crystal  symmetry  theory  remark  average volume per atom [Å³/atom]  experiment
Ba2TbNbO6  I4/m  MACE-MPA-0 (machine-learned potential)  -  15.7  volume = 15.19 Å³/atom (diffraction)
In2B2As3Sb  Cm  MACE-MPA-0 (machine-learned potential)  doubtful: it relaxed to a cell whose proportions differ from the given one's by over 8%  21.6  -